Compound  Space group  System  Functional  Remark  Result  measured
V2W3  R-3m  -  vdW-DF-cx  -  density of states within about 0.2 eV of the Fermi level 0.542 states/eV per atom  -
CaCo2Ge2  I4/mmm  -  LDA  -  density of states within about 0.2 eV of the Fermi level 0.456 states/eV per atom  -
PtNiCuAl3  P4mm  -  WC+SOC  -  density of states within about 0.2 eV of the Fermi level 0.311 states/eV per atom  -
rock-salt hafnium nitride  Fm-3m  biaxial ε_∥ = +1%, (111) plane  r²SCAN  -  density of states within about 0.2 eV of the Fermi level 0.297 states/eV per atom; mean Fermi velocity 11.00 10⁵ m/s; Drude plasma energy (mean over directions) 9.190 eV; Drude plasma energy (in the basal plane) 9.211 eV; Drude plasma energy (along c) 9.147 eV; resistivity times mean free path, ρλ (mean over directions) 6.746 10⁻¹⁶ Ω m²  HfN (Fm-3m): plasma energy = 7.3 eV (film, 295 K, Drude-Lorentz fit to published optical spectra), plasma energy = 8.01 eV (film, 295 K, Drude-Lorentz fit to published optical spectra), plasma energy = 8.09 eV (film, 295 K, Drude-Lorentz fit to published optical spectra)
AuCu5Sn2  Amm2  -  HSE06  doubtful  density of states within about 0.2 eV of the Fermi level 0.213 states/eV per atom  -
LaCuGa2  R-3m  -  r²SCAN+SOC  -  density of states within about 0.2 eV of the Fermi level 0.466 states/eV per atom; mean Fermi velocity 5.438 10⁵ m/s  -
Ti5W  P-1  -  GGA-PBEsol  -  density of states within about 0.2 eV of the Fermi level 1.336 states/eV per atom  -
V4AlMo3  Fmmm  -  rev-vdW-DF2  -  density of states within about 0.2 eV of the Fermi level 0.779 states/eV per atom  -
Ag5Sn  R32  -  LDA  -  density of states within about 0.2 eV of the Fermi level 0.254 states/eV per atom  -
PdNiIn2  Fm-3m  -  BEEF-vdW  -  density of states within about 0.2 eV of the Fermi level 0.417 states/eV per atom; mean Fermi velocity 8.506 10⁵ m/s; shear modulus (Hill average) 28.33 GPa; Young's modulus (Hill average) 77.84 GPa; elastic constant C11 121.6 GPa; elastic constant C12 93.26 GPa  -
Ti2Nb2Ru  I4/mmm  -  mBEEF  -  density of states within about 0.2 eV of the Fermi level 0.987 states/eV per atom  -
Al3BN2As2  P3m1  on the lattice of Al3BN2P2  HSE06  -  density of states within about 0.2 eV of the Fermi level 0.077 states/eV per atom  -
AgCu  R-3m  -  AM05  -  density of states within about 0.2 eV of the Fermi level 0.284 states/eV per atom; mean Fermi velocity 12.23 10⁵ m/s; Drude plasma energy (mean over directions) 8.942 eV; Drude plasma energy (in the basal plane) 8.996 eV; Drude plasma energy (along c) 8.834 eV; resistivity times mean free path, ρλ (mean over directions) 7.634 10⁻¹⁶ Ω m²  -
ScAu4In  Cmmm  using the YAu4In cell parameters  HSE06  -  density of states within about 0.2 eV of the Fermi level 0.280 states/eV per atom  -
La2Ni2GeP  P-6m2  -  r²SCAN  -  density of states within about 0.2 eV of the Fermi level 0.581 states/eV per atom; Drude plasma energy (mean over directions) 2.902 eV; Drude plasma energy (in the basal plane) 3.504 eV; Drude plasma energy (along c) 0.846 eV; resistivity times mean free path, ρλ (mean over directions) 25.69 10⁻¹⁶ Ω m²; resistivity times mean free path, ρλ (in the basal plane) 18.32 10⁻¹⁶ Ω m²  -
BaTa2P2  I4/mmm  -  r²SCAN+SOC  -  density of states within about 0.2 eV of the Fermi level 0.408 states/eV per atom  -